Computed values

PBEsol predicts that Ba2Zr2N3F3 in P-4m2 has an orientationally averaged effective hole mass (harmonic average) of 0.995 mₑ.
SevenNet-0 (machine-learned potential) gives silver subfluoride (Ag2F) in P-3m1 an elastic stiffness constant C44 of 22.10 GPa, a Poisson's ratio (Voigt–Reuss–Hill average) of 0.402, an isotropic aggregate V_P of 3.692 km/s, a polycrystalline shear wave velocity of 1.497 km/s and a Debye temperature from elastic constants of 202.0 K.
PBEsol gives LiMgAuSn in F-43m a compression modulus of 70 GPa.
PBEsol+D3 gives orthorhombic tridymite (silica) in C222_1 (-0.75% axial strain in the [100] direction) a calculated band gap E_g of 5.96 eV. Experimentally, unstrained SiO2 (amorphous, fused silica) has a band gap of 9.0 eV (298 K).
PBE gives SnSi4C5 in P3m1 (remark: doubtful: it includes the strain energy of another functional's geometry) a formation energy of 0.06 eV per atom.
MACE-MPA-0+D3(BJ) (machine-learned potential) predicts that WSTe in R3m (R3m order with 55% unlike pairs) has a total energy minus that of the R3m configuration in which 40% of pairs are unlike of 16.57 meV/atom.
PET-OMat-S (machine-learned potential) predicts that In2Ag3Sn2 in C2/m has a compression modulus of 47 GPa.
HSE06@PBE gives a nanosheet of W2Mo2Se3STe4 (+0.5% equibiaxial in-plane strain) a calculated band gap E_g of 1.69 eV.
PBE gives ZrCo2NiGe4 in Pm a density of states within about 0.2 eV of the Fermi energy of 0.599 states/eV per atom.
PBE predicts that Al6P3As2Sb in C2 (shear strain of +2.4% between the [010] and [001] directions) has a CBM effective mass of 0.28 mₑ.
LDA+SOC gives TiTaRu2 in Fm-3m (under 12 GPa pressure) (remark: doubtful) a density of states within about 0.2 eV of the Fermi energy of 0.807 states/eV per atom.
PBE predicts that YScGe in I4/mmm has an elastic stiffness constant C33 of 173.9 GPa and an elastic stiffness constant C44 of 43.63 GPa.
HSE06@PBE gives MoSeTe in R3m (ε_biax = +2% in the (0001) plane, all other strains zero) a calculated band gap E_g of 0.92 eV.
PBEsol gives gold dioxide (AuO2) in Fd-3m a formation energy of 0.25 eV per atom.
PW91 gives Hf3CN2 in P-3m1 a calculated band gap E_g of 0.00 eV.
HSE06@PBE predicts that 4H-cadmium iodide in P6_3mc has a calculated band gap E_g of 2.99 eV. Measurements on it find a band gap of 3.47 eV (an indirect gap, at an unstated temperature, from the absorption edge).
r2SCAN predicts that barium iron niobate (Ba2FeNbO6) in P4/mmm (P4/mmm-ordered, unlike-pair fraction 33%) (remark: not the ground state) has a cell parameter a of 4.034 angstrom, a cell length c of 8.262 angstrom, a density ρ of 6.414 g/cm3 and a mean nearest-neighbour distance of 2.149 angstrom.
rSCAN predicts that LiCu2 in P6/mmm has a density of states within about 0.2 eV of the Fermi energy of 0.278 states/eV per atom.
rSCAN gives Li4RhH4 in I4/m a density of states within about 0.2 eV of the Fermi energy of 0.126 states/eV per atom.
vdW-DF-cx gives NbReSe4 in P-6m2 a density of states within about 0.2 eV of the Fermi energy of 0.735 states/eV per atom.
PBE gives BaCaMgTeO6 in F-43m an orientationally averaged effective hole mass (harmonic average) of 1.164 mₑ.
PBE gives MgZnW2O8 in P2 ((001) in-plane biaxial strain of -2%) a longest Mg bond length in the first coordination shell of 2.120 angstrom and an out-of-plane strain normal to (001) of 1.510 %.
rev-vdW-DF2 gives WVS2Se2 in P3m1 ((0001) in-plane biaxial strain of -1.2%) a density of states within about 0.2 eV of the Fermi energy of 0.330 states/eV per atom, a spin polarisation near the Fermi level of -24.31 %, a maximum spin magnetic moment on a single atom of 0.691 μ_B, an energy difference ΔE with respect to the unstrained lattice of 4.106 meV/atom and an average in-plane stress (tensile positive) of -2.826 GPa.
r2SCAN+rVV10 predicts that WMo2VSO7 in Cm (remark: doubtful) has a density of states within about 0.4 eV of the Fermi energy of 0.190 states/eV per atom.